Computed values

At the r²SCAN+D3(BJ)-ATM level, nitrogen-site oxygen (site 2 of 5) in orthorhombic ordered Sc0.875In0.125N (Pmmm) (1 in 16) shows a calculated width of the largest electronic gap close to E_F of 0.815 eV and a calculated occupied-unoccupied gap of 0.000 eV. According to RS-DDH, α-PbO2-type GeO2 (Pbcn) has a calculated width of the largest electronic gap close to E_F of 4.645 eV and a calculated occupied-unoccupied gap of 4.645 eV. Experiment gives GeO2 (rutile, P42/mnm) a band gap of 4.6 eV. According to PBE0, W substituting for Nb in VNbO4 (Pmma) (1 in 4) has a calculated width of the largest electronic gap close to E_F of 2.302 eV, a calculated occupied-unoccupied gap of 2.302 eV, a M_tot per cell of 7 μ_B and a largest on-site spin moment of 1.523 μ_B. At the DFT (LDA) level, arsenic-site tellurium in monoclinic Ga6P4AsSb (Pm) (1 in 4) shows a calculated width of the largest electronic gap close to E_F of 0.250 eV and a calculated occupied-unoccupied gap of 0.000 eV. At the DD-PBE0 level, ruthenium-site manganese in rhombohedral Na4RuH6 (R-3c) (1 in 4) (remark: doubtful: the run may have ended in a false, metastable or unconverged electronic or spin state) shows a calculated width of the largest electronic gap close to E_F of 2.567 eV and a calculated occupied-unoccupied gap of 0.000 eV. According to hybrid DFT (HSE06), rhenium-site tungsten (site 2 of 3) in monoclinic Cs4Re6Se13 (C2/c) (1 in 12) has a calculated width of the largest electronic gap close to E_F of 1.801 eV and a calculated occupied-unoccupied gap of 0.000 eV. At the hybrid DFT (HSE06) level, rhombohedral Mn2InTaO6 (R3) shows a calculated width of the largest electronic gap close to E_F of 3.642 eV, a calculated occupied-unoccupied gap of 3.642 eV and a largest on-site spin moment of 4.374 μ_B. According to hybrid DFT (HSE06), bismuth-site silicon (6-fold site) in triclinic bismuth orthoniobate (1 in 4) has a calculated width of the largest electronic gap close to E_F of 2.049 eV, a calculated occupied-unoccupied gap of 2.049 eV, a M_tot per cell of 1 μ_B and a largest on-site spin moment of 0.151 μ_B. In the lab, BiNbO4 (P-1) shows an optical gap of 3.36 eV (at an unstated temperature, by diffuse reflectance, on a polycrystal). At the evGW0@r²SCAN level, 2H-stannic sulfide shows a calculated width of the largest electronic gap close to E_F of 2.447 eV and a calculated occupied-unoccupied gap of 2.447 eV. Experimentally, it has a band gap of 2.22 eV (hexagonal, 300 K). At the DSH level, Se substituting for Al in MgAl2O4 (Cmcm) (1 in 12) shows a calculated width of the largest electronic gap close to E_F of 4.207 eV, a calculated occupied-unoccupied gap of 4.207 eV, a M_tot per cell of 1 μ_B and a largest on-site spin moment of 0.333 μ_B. At the HISS level, titanite-type CaGe2O5 (C2/c) shows a calculated width of the largest electronic gap close to E_F of 5.948 eV and a calculated occupied-unoccupied gap of 5.948 eV. At the DFT-PBEsol level, cadmium-site indium in tetragonal Ba2CdH6 (I4/mmm) (1 in 5) shows a calculated width of the largest electronic gap close to E_F of 0.878 eV and a calculated occupied-unoccupied gap of 0.000 eV. At the DFT (r2SCAN) level, phosphorus-site germanium in tetragonal Al2PBi (I-42d) (1 in 8) shows a calculated width of the largest electronic gap close to E_F of 0.988 eV and a calculated occupied-unoccupied gap of 0.000 eV. According to hybrid DFT (HSE06), triclinic Cu8Zn4Sn4TeS11Se4 (P1) has a calculated width of the largest electronic gap close to E_F of 1.190 eV and a calculated occupied-unoccupied gap of 1.190 eV. At the GW (G₀W₀@HSE06) level, gallium-site boron (site 5 of 5) in orthorhombic Ga7AlP6As2 (Cmm2) (14.3% B) shows a calculated width of the largest electronic gap close to E_F of 1.736 eV and a calculated occupied-unoccupied gap of 1.736 eV. At the DFT (r2SCAN) level, a neutral missing cadmium atom (site 3 of 5) in trigonal Cd5ZnSTe5 (P3m1) (36-atom cell) (remark: doubtful: the moment doesn't fit the electron count, so bands are partly filled on this k-mesh) shows a calculated width of the largest electronic gap close to E_F of 0.681 eV and a calculated occupied-unoccupied gap of 0.000 eV. According to r²SCAN+SOC, FrRbSb3 (Fmmm) has a calculated width of the largest electronic gap close to E_F of 0.361 eV and a calculated occupied-unoccupied gap of 0.361 eV. According to HSE06+D3(BJ), a neutral native hafnium interstitial in monoclinic HfSnS4 (C2/m) (36-atom cell) has a calculated width of the largest electronic gap close to E_F of 0.588 eV and a calculated occupied-unoccupied gap of 0.000 eV. According to hybrid DFT (HSE06), Se substituting for O (site 2 of 3) in Ba2In2O5 (Ima2) (1 in 20) has a calculated width of the largest electronic gap close to E_F of 1.977 eV and a calculated occupied-unoccupied gap of 1.977 eV. Measurements on Ba2In2O5 (Ima2) find an optical gap of 2.94 eV (at an unstated temperature, by diffuse reflectance spectroscopy, on a polycrystal). At the hybrid DFT (HSE06) level, rhombohedral Te4O9 (R-3) shows a calculated width of the largest electronic gap close to E_F of 3.547 eV and a calculated occupied-unoccupied gap of 3.547 eV. At the hybrid DFT (HSE06) level, a neutral missing tellurium atom (next to 2 In) in monoclinic In2Ga2STe5 (Cm) (30-atom cell) shows a calculated width of the largest electronic gap close to E_F of 0.636 eV and a calculated occupied-unoccupied gap of 0.636 eV. According to RS-DDH, Pb substituting for Au in Ra2AuInO4 (P4/mmm) (1 in 4) (remark: doubtful: the cell's symmetry or starting geometry may have kept it from a lower structure) has a calculated width of the largest electronic gap close to E_F of 0.808 eV and a calculated occupied-unoccupied gap of 0.000 eV. At the DFT-PBEsol level, boron-site indium (site 3 of 3) in monoclinic AlB6N7 (C2) (1 in 24) (remark: doubtful: the cell isn't fully relaxed) shows a calculated width of the largest electronic gap close to E_F of 3.623 eV and a calculated occupied-unoccupied gap of 3.623 eV. At the DFT (r2SCAN) level, zirconium-site scandium in double perovskite MgLa2ZrO6 (1 in 4) shows a calculated width of the largest electronic gap close to E_F of 4.767 eV and a calculated occupied-unoccupied gap of 0.000 eV.